Calculated properties

CuS2 (space group R-3m, rhombohedral), neutral Cu antisite on the S site, 24-atom cell, Cu-rich growth conditions by r2SCAN+D3(BJ) => defect formation energy 0.83 eV
Ta3W (space group P4/mmm, tetragonal), Mo substitutional on W, site fraction 1/8 by DFT-r2SCAN => unit-cell parameter a 4.615 Å, unit cell dimension c 3.264 Å, doped-site bond distance d_avg, averaged over the 8 nearest neighbours 2.818 Å, lattice volume change on a per-atom basis -0.047 %
HfGeO4 (space group P-421m, tetragonal) by DFT-PBEsol => bulk modulus B 219 GPa; vs measured: HfGeO4 (I41/a): bulk modulus = 242 GPa (high-pressure angle-dispersive powder X-ray diffraction)
Sn4Si9C (space group Cm) by PET-OMat-S (machine-learned potential) => modulus of rigidity (Hill average) 37.34 GPa, E_VRH 94.45 GPa, maximum zone-centre phonon frequency ω_max of the modelled cell 662.1 cm⁻¹, VRH Poisson's ratio 0.265, longitudinal sound velocity v_l (polycrystalline) 5.403 km/s, polycrystalline transverse sound velocity 3.057 km/s
Y8ZnP3Te4 (space group R-3m, rhombohedral), Se substitutional on P, site fraction 1/6 by HISS => average DOS within approximately ±0.4 eV of the Fermi level 0.318 states/eV per atom
BaRu2Ge2(100) surface (space group Fddd, orthorhombic), film 11.0 angstroms in thickness by DFT-HSE06 => calculated bandgap 0.00 eV
B2 PdCu (space group Pm-3m), Ta substituting for Cu, 1 in 16 by HSEsol => average DOS within approximately ±0.4 eV of the Fermi level 0.198 states/eV per atom
NbRhPtPd (space group I-4m2, tetragonal) by DFT-PBEsol => formation energy from the elements -0.56 eV/atom
BaAu2SnSb (space group I-4m2), (100) surface, 7.1 Å film by DFT-r2SCAN => average DOS within approximately ±0.2 eV of the Fermi level 0.502 states/eV per atom
Au4In2Sb (space group P21/m, monoclinic), neutral missing Au atom (10-fold site), simulation box of 28 atoms by TM => average DOS within approximately ±0.4 eV of the Fermi level 0.411 states/eV per atom
RuPtNi2Al4 (space group P4mm, tetragonal), neutral missing Ru atom, simulation box of 32 atoms by MS0 => average DOS within approximately ±0.4 eV of the Fermi level 0.389 states/eV per atom
Mg5GaSn (space group P4/mmm), Cd substituting for Ga, 1 in 8 by DFT-HSE06 => substitutional energy 0.44 eV
GdCuO3 (space group Pnma, orthorhombic) by DFT-PBEsol => V/N 11.4 A^3/atom
IrCu2Al9 (space group P4/mmm), neutral Al vacancy (site 1 of 4), 48-atom cell, from the pure elements by MACE-MPA-0 (machine-learned potential) => defect formation energy 0.23 eV
ZrCuAl2 (space group C2/m, monoclinic), neutral Cu antisite on the Al site, simulation box of 36 atoms by DFT-PBEsol => average DOS within approximately ±0.4 eV of the Fermi level 0.426 states/eV per atom
InAu3Sn (space group Pmmn, orthorhombic) by PET-MAD-S 1.6 (machine-learned potential) => formation energy from the elements -0.12 eV/atom